Computed values

Within r²SCAN, cubic TiZn2 in Fd-3m, No. 227 is found to have an elastic stiffness c44 of 81.34 GPa, a largest single-site spin moment (m_max) of 1.047 μB, a Voigt-Reuss-Hill Poisson ratio ν_VRH of 0.228, a polycrystalline longitudinal sound velocity of 5.787 km/s, a vt (polycrystal) of 3.437 km/s and a ΘD (elastic) of 461.8 K.
trigonal WTaSe3Te in P3m1, No. 156 (+1.2% (0001) biaxial strain) was studied in rev-vdW-DF2, where its average DOS within approximately ±0.2 eV of the Fermi level equals 0.475 states/eV per atom, its E(ε) − E(0) equals 3.602 meV/atom and its direction-averaged in-plane stress σip (positive for tension) equals 2.189 GPa.
CuGaSeTe in I212121 (+2% biaxial strain in the (001) plane) was studied in LDA, where its maximum first-shell Se–neighbour separation r_max equals 2.462 Å and its (001) out-of-plane strain equals -2.390 %.
Within PBEsol, La2Ti2O5Se in P4/mmm is found to have an average DOS within approximately ±0.2 eV of the Fermi level of 0.365 states/eV per atom.
A 2D sheet of ordered In0.75Ga0.25Te0.5Se0.5 (-1% in-plane uniaxial strain perpendicular to the shortest lattice vector) was studied in PBEsol, where its lattice constant a equals 4.082 Å, its cell length b equals 6.961 Å, its mean nearest-neighbour (NN) spacing equals 2.628 Å, its out-of-plane distance between the outermost atoms equals 5.672 Å, its minimum distance from Te to its nearest neighbors equals 2.660 Å and its maximum first-shell Te–neighbour separation r_max equals 2.815 Å.
Within MACE-MPA-0 (machine-learned potential), orthorhombic CuAlSn2O6 in Pmm2, No. 25 is found to have an E_f of -1.55 eV atom⁻¹.
Within PBE, monoclinic Ti3PtSi4 in Pm, No. 6 (-1.5% (001) biaxial strain) is found to have an average DOS within approximately ±0.2 eV of the Fermi level of 0.607 states/eV per atom, an E(ε) − E(0) of 3.795 meV/atom and a direction-averaged in-plane stress σip (positive for tension) of -2.810 GPa.
Within PET-MAD-S 1.6 (machine-learned potential), cubic NbN in Fm-3m, No. 225 is found to have a G_VRH of 74.43 GPa, a Young's modulus E in the Hill approximation of 203.2 GPa, an elastic stiffness c11 of 560.6 GPa, an elastic stiffness c12 of 96.44 GPa and an elastic stiffness c44 of 26.06 GPa. Measurements on NbN (Fm-3m) find a shear modulus of 165 GPa (Voigt average of elastic constants measured by neutron scattering), a Young's modulus of 400 GPa (sound velocity), a C11 of 608 GPa (295 K, neutron scattering), a C12 of 134 GPa (295 K, neutron scattering) and a C44 of 117 GPa (295 K, neutron scattering).
Within PBE, monoclinic Hf2TiCrN4 in P2/m, No. 10 (+1% (100) biaxial strain) is found to have a lattice constant a of 5.239 Å, a cell length b of 3.167 Å, a c-axis length of 5.479 Å, a ρ of 10.00 g/cc, a mean nearest-neighbour (NN) spacing of 2.182 Å and a minimum distance from N to its nearest neighbors of 2.163 Å.
Within SCAN, Zr4PtZn in C2/m is found to have a theoretical bandgap energy of 0.00 eV.
monoclinic Ti2N2O in Cc, No. 9 was studied in r²SCAN, where its average volume per atom equals 10.5 Å³ per atom.
Co7Ga6Ge2 in Fd-3m was studied in PBE, where its magnetic moment equals 0.04 Bohr magnetons per atom.
NaInO2 in R-3m (+2.4% biaxial strain in the (0001) plane, other dimensions held) was studied in PBEsol, where its theoretical bandgap energy equals 1.83 eV. Experimentally, unstrained NaInO2 (rhombohedral delafossite, R-3m) has a band gap of 3.9 eV (powder, diffuse reflectance spectroscopy).
ThInTe in P4/nmm was studied in PBEsol (remark: without LO-TO splitting), where its highest phonon wavenumber at q = 0 (without LO–TO splitting) equals 153 1/cm.
trigonal ScBN2 in P3m1, No. 156 was studied in PBEsol, where its static relative permittivity equals 34.1.
Within r²SCAN, NiO in P4/nmm is found to have an average DOS within approximately ±0.4 eV of the Fermi level of 0.523 states/eV per atom, a degree of spin polarisation around EF of -7.61 % and a largest single-site spin moment (m_max) of 0.880 μB. As measured, NiO (rock salt, Fm-3m) has an ordered moment of 2 μB (for Ni).
cubic AlF3 in Pm-3m, No. 221 (-3% (001) biaxial strain) was studied in GW (G0W0@PBEsol), where its theoretical bandgap energy equals 12.62 eV. As measured, unstrained AlF3 (R-3c) has a band gap of 11.0 eV (approximate value).
monoclinic ordered InGa0.5Al0.5O3 in Cm, No. 8 (+2% (001) biaxial strain) was studied in SevenNet-l3i5+D3(BJ) (machine-learned potential), where its E(ε) − E(0) equals 6.676 meV/atom and its direction-averaged in-plane stress σip (positive for tension) equals 4.303 GPa.
Within PBE+D3(BJ), 1T-HfS2 in P-3m1 (+2.25% shear strain between [1-100] and [0001]) (remark: doubtful) is found to have an average electron effective mass of 0.55 m0.
Within LDA, monoclinic ordered Cd0.75Zn0.25Se in Pm, No. 6 (remark: without LO-TO splitting) is found to have a highest phonon wavenumber at q = 0 (without LO–TO splitting) of 227 1/cm.
Within PBE, SnHf3O4H6 in Fm-3m (at 12 GPa) is found to have a theoretical minimum vertical band gap of 1.002 eV.
Within PET-OMat-S (machine-learned potential), hexagonal BaTaIr6Si4 in P6/mmm, No. 191 (remark: without LO-TO splitting) is found to have a highest phonon wavenumber at q = 0 (without LO–TO splitting) of 520 1/cm.
Within LDA, AlBNAs in P-6m2 (on the lattice of AlBNP) is found to have a theoretical minimum vertical band gap of 0.513 eV.
Within LDA, fcc Ni is found to have a magnetic moment of 0.58 Bohr magnetons per atom. As measured, it has a saturation moment per atom of 0.6 μB (bulk).
Within B3LYP, cubic AuCo4GaS8 in F-43m, No. 216 is found to have a theoretical minimum vertical band gap of 1.968 eV.
trigonal TiSn2S6 in P-3m1, No. 164 was studied in HSE06, where its theoretical minimum vertical band gap equals 1.396 eV.
cubic Fe3SnC in Pm-3m, No. 221 was studied in PBEsol, where its average volume per atom equals 11.0 Å³ per atom.
A 2D sheet of TiSnSe4 was studied in PBEsol, where its work function φ equals 5.81 eV.
Within PET-OMAD-S (machine-learned potential), rhombohedral PdPtSe2 in R3m, No. 160 (remark: doubtful: it includes the strain energy of another functional's geometry) is found to have an E_f of -0.24 eV atom⁻¹.
Within LDA, a 2D sheet of ordered Sn0.5Ge0.5Se0.5Te0.5 is found to have a lattice constant a of 4.144 Å, a cell length b of 4.469 Å, a mean nearest-neighbour (NN) spacing of 2.680 Å, an out-of-plane distance between the outermost atoms of 2.807 Å, a minimum distance from Se to its nearest neighbors of 2.661 Å and a maximum first-shell Se–neighbour separation r_max of 2.670 Å.
Within PBEsol, InScN2 in P3m1 is found to have an average electron effective mass of 0.20 m0.
Within rev-vdW-DF2, WMo3O12 in Pm (-0.5% biaxial strain in the (001) plane) is found to have an average electron effective mass of 0.83 m0.